Calculated properties

When ZrNb3C4 (R-3m, No. 166) is calculated with PBE, the electronic density of states near the Fermi level (within about 0.4 eV) is 0.334 states/eV per atom.

We ran LDA on a nanosheet of ordered Ga0.5Al0.5Te (P3m1, No. 156) (3 layers) (remark: doubtful) and found that its VBM depth below vacuum is 5.1 eV.

When the (100) surface of MoAs2 (C2/m) (4.0 Å film) is calculated with PBE, the work function is 4.5 eV.

We ran LDA on W substituting for Ta (site 2 of 3) in VTa3Si4 (Pmm2) (16.7% W) and found that its electronic density of states near the Fermi level (within about 0.4 eV) is 0.478 states/eV per atom.

We ran PBEsol on a neutral Ge vacancy in Ge3N4 (I-43d, No. 220) (28-atom cell, Ge-rich) and found that its formation energy is 8.2 eV.

We ran SevenNet-0 (machine-learned potential) on CaSnTa2O7 (Imma, No. 74) and found that its volume per atom is 14 Å³ per atom.

When Sn substituting for In (next to 4 As) in In2AsSb (P-4m2) (25% Sn) is calculated with LDA, the a-axis length is 4.521 Å, the c is 12.24 Å, the ⟨dNN⟩ (dopant site, 4-fold coordination) is 2.668 Å and the relative variation of the volume per atom is 2.413 %.

We ran PBE on a (100)-oriented CdZn2S3 surface (I-4m2, No. 119) (5.9 Å film) and found that its mean nearest-neighbour distance is 2.355 Å, its film thickness (nucleus to nucleus) is 4.314 Å and its minimum distance between any two atoms is 2.297 Å.

We ran MACE-MPA-0 (machine-learned potential) on Fe2O3 (R-3c) and found that its volume per atom is 11 Å³ per atom. Measurements on it find a volume of 10.06 Å³/atom (diffraction).

When AgCu2Al (Cmmm) is calculated with PBE, the electronic density of states near the Fermi level (within about 0.4 eV) is 0.279 states/eV per atom.

When ordered MgBr1.5I0.5 (P3m1, No. 156) is calculated with PBE0, the calculated width of the largest electronic gap close to EF is 4.767 eV and the calculated highest occupied to lowest unoccupied eigenvalue gap is 4.767 eV.

When a (110)-oriented sphalerite ZnSe surface (6.1 Å film) is calculated with AM05, the conduction band minimum below the vacuum level is 3.6 eV. In the lab, it shows an electron affinity of 4.12 eV ((110) face, photoemission ionisation energy minus band gap).

We ran PET-MAD-S 1.6 (machine-learned potential) on Pb3STe2 (P-3m1) and found that its volume per atom is 32 Å³ per atom.

We ran PBE on a (11-20)-oriented Si2CGe surface (R3m, No. 160) (5.1 Å film) and found that its electronic density of states near the Fermi level (within about 0.2 eV) is 0.330 states/eV per atom.

We ran LDA+U on Bi2NbVO8 (I-4m2, No. 119) (remark: doubtful) and found that its effective mass of electrons is 2.13 mₑ.

We ran r²SCAN on a (001)-oriented FeB-type MnB surface (Pnma, No. 62) (8.1 Å film) (remark: doubtful) and found that its work function is 4.6 eV.

When 2H-WTe2 is calculated with HSE06@PBE, the calculated electronic band gap is 1.3 eV. As measured, WTe2 (1T', 6-layer polytype) has a band gap of 0.06 eV (quantum spin Hall monolayer on bilayer graphene/6H-SiC, ARPES).

We ran PET-MAD-S 1.6+D3(BJ) (machine-learned potential) on InSb-I and found that its E_f is -0.2 eV per atom. Experiment gives InSb (F-43m) a formation enthalpy of -30.5 kJ/mol (298.15 K).

We ran PBEsol on Sb substituting for Se (site 3 of 5) in TeSe5 (P1) (1 in 25) and found that its calculated highest occupied to lowest unoccupied eigenvalue gap is 0.000 eV.

When AuCu2Al (Pmmm) is calculated with PBEsol, the E_f is -0.2 eV per atom.

When a (11-20)-oriented ordered Mg0.5Zn0.5Te surface (P3m1, No. 156) (6.6 Å film) is calculated with PBEsol, the VBM depth below vacuum is 5.6 eV.

When BiSbI6 (P312, No. 149) is calculated with PBE+D3(BJ), the calculated lowest direct bandgap is 1.850 eV.

We ran LDA on a (100)-oriented In2GaP2As surface (Imm2, No. 44) (8.3 Å film) (remark: doubtful: it includes the strain energy of another functional's geometry) and found that its surface formation energy is 0.8 J/m^2.

We ran SevenNet-0 (machine-learned potential) on a (110)-oriented Co2FeAl surface (Fm-3m, No. 225) (8.0 Å film) and found that its surface formation energy is 2.3 J/m^2.

When a nanosheet of ordered In0.5Ga0.5Se (P-3m1, No. 164) (3 layers) is calculated with PBE+D3(BJ), the energy of cleavage is 0.3 J/m^2.

When HfTiZrSe4Te2 (Cm, No. 8) is calculated with PET-OMat-S (machine-learned potential) (remark: doubtful: it includes the strain energy of another functional's geometry), the mixing energy relative to Hf2ZrSe4Te2 and Ti2ZrSe4Te2 in the C2/m structure is 4.692 meV/atom.

When a (001)-oriented ordered InP0.5As0.5 surface (P213, No. 198) (11.1 Å film) is calculated with PBE+D3 (remark: doubtful: it includes the strain energy of another functional's geometry), the surface formation energy is 0.6 J/m^2.

We ran PBEsol on Hf3ZrC2Si2 (Pm) and found that its volume per atom is 14 Å³ per atom.

We ran PW91 on TiS (P-6m2, No. 187) (remark: doubtful) and found that its electronic density of states near the Fermi level (within about 0.2 eV) is 0.187 states/eV per atom.

We ran PBE on a (110) surface slab of NiAl (about 8 Å thick, with Cu for the outermost Al) and found that its electronic density of states near the Fermi level (within about 0.2 eV) is 0.521 states/eV per atom.

When As incorporated on the Se sublattice in GeSSe (P3m1, No. 156) (1 in 9) is calculated with PBE+D3 (remark: doubtful: it includes the strain energy of another functional's geometry), the ΔE_sub is 1.1 eV.

We ran PBE on GeSi3O8 (Immm) and found that its a-axis length is 5.491 Å, its length of lattice vector b is 6.053 Å and its c is 6.107 Å.